First-principles data

Nb$_2$Se$_5$ in I4/mmm, external pressure of 2 GPa by CHGNet 0.3.0 (machine-learned potential) -> cell volume per atom 40 Å^3/atom
ordered Hf$_{0.875}$Zr$_{0.125}$C in C2/m, external pressure of 10 GPa by PET-OMat-S (machine-learned potential) -> cell volume per atom 12 Å^3/atom
Ca2NiB2O6 in P21/c by PBE+U -> cell volume per atom 12 Å^3/atom
Ni in Fm-3m by r²SCAN -> cell volume per atom 11 Å^3/atom; vs measured: volume 10.94 Å³/atom (diffraction)
Ti$_8$CN$_3$ in C222 by PET-MAD-S 1.6 (machine-learned potential) -> cell volume per atom 13 Å^3/atom
Ba3Hf2O7 in I4/mmm, at 1.5 GPa by MACE-MPA-0+D3(BJ) (machine-learned potential) -> cell volume per atom 16 Å^3/atom
MoZrN$_2$ in P-6m2, external pressure of 10 GPa by GGA-PBEsol -> cell volume per atom 10 Å^3/atom
ZnSn$_2$Se$_3$ in P-3m1 by r²SCAN -> cell volume per atom 24 Å^3/atom
AlB2-type NbB$_2$, +0.5% uniaxial strain parallel to [1-100] by GGA-PBEsol -> cell volume per atom 9 Å^3/atom
NiFe$_2$ in I4/mmm, -0.8% (001) biaxial strain by GGA-PBE -> cell volume per atom 11 Å^3/atom
LiKSe in P4/nmm, -0.8% uniaxial strain parallel to [100] by PET-OMat-S (machine-learned potential) -> cell volume per atom 25 Å^3/atom; vs measured: unstrained LiKSe (P4/nmm): volume 24.62 Å³/atom (diffraction)
Ge$_2$ZrSnO$_6$ in R3m, +2% (10-10) biaxial strain by MACE-MPA-0 (machine-learned potential) -> cell volume per atom 15 Å^3/atom
ZnGeN$_2$ in P2$_1$/c by PET-OMat-S+D3(BJ) (machine-learned potential) -> cell volume per atom 12 Å^3/atom; vs measured: ZnGeN2 (Pna21): volume 11.40 Å³/atom (diffraction)
Ga$_4$C in R-3m, -1% (0001) biaxial strain by GGA-PBE -> cell volume per atom 20 Å^3/atom
Zn$_2$SrSi$_2$ in Imm2 by GGA-PBEsol -> cell volume per atom 19 Å^3/atom
ordered In$_{0.25}$Ga$_{0.75}$P in R3m, -1.2% uniaxial strain parallel to [1-100] by GGA-PBE -> cell volume per atom 22 Å^3/atom
Sn$_6$Cu$_5$Au in C2/m by GGA-PBEsol -> cell volume per atom 19 Å^3/atom
cubic CdSe in F-43m, -0.5% uniaxial strain parallel to [110] by MACE-MPA-0 (machine-learned potential) -> cell volume per atom 30 Å^3/atom; vs measured: unstrained CdSe (P63mc): volume 28.05 Å³/atom (diffraction)
VS$_2$ in P-3m1 by r2SCAN+rVV10 -> cell volume per atom 17 Å^3/atom
ZrPtS4 in P2/m, -1.5% uniaxial strain along [010] by PET-OMat-S+D3(BJ) (machine-learned potential) -> cell volume per atom 20 Å^3/atom
Cu6Hg3As4S12 in R3, +1% uniaxial strain along [0001] by PET-MAD-S 1.6 (machine-learned potential) -> cell volume per atom 21 Å^3/atom; vs measured: unstrained Cu6Hg3As4S12 (R3): volume 20.31 Å³/atom (diffraction)
LiBSe$_2$ in Cm, external pressure of 5 GPa by PET-OMat-S (machine-learned potential) -> cell volume per atom 17 Å^3/atom
Pb$_2$KPCl$_2$ in P-6m2 by GGA-PBE -> cell volume per atom 30 Å^3/atom
ZnTe, +1% (001) biaxial strain by GGA-PBE -> cell volume per atom 30 Å^3/atom; vs measured: unstrained ZnTe (F-43m): volume 28.22 Å³/atom (diffraction)
La2CoFeO6 in Fm-3m by GGA-PBE -> cell volume per atom 12 Å^3/atom
NiPtFePd in Pmmm by SevenNet-l3i5 (machine-learned potential) -> cell volume per atom 14 Å^3/atom
cubic perovskite PbGeO$_3$, -2% uniaxial strain parallel to [001] by PBEsol+D3 -> cell volume per atom 11 Å^3/atom; vs measured: unstrained PbGeO3 (R-3): volume 17.08 Å³/atom (293 K, diffraction)
Nb$_2$BiKO$_6$ in P4/mmm, external pressure of 10 GPa by PET-MAD-S 1.6 (machine-learned potential) -> cell volume per atom 12 Å^3/atom
SnPtZr in F-43m by r²SCAN -> cell volume per atom 22 Å^3/atom
rock-salt YS in Fm-3m, at 3 GPa by PET-OMAD-S (machine-learned potential) -> cell volume per atom 20 Å^3/atom; vs measured: YS (Fm-3m) at ambient pressure: volume 20.65 Å³/atom (diffraction)
Ga$_2$InP$_2$As in Imm2 by GFN1-xTB (tight binding) -> cell volume per atom 24 Å^3/atom
YSi$_2$ in P6/mmm, +3% (0001) biaxial strain by rSCAN -> cell volume per atom 20 Å^3/atom; vs measured: unstrained YSi2 (P6/mmm): volume 17.71 Å³/atom (diffraction)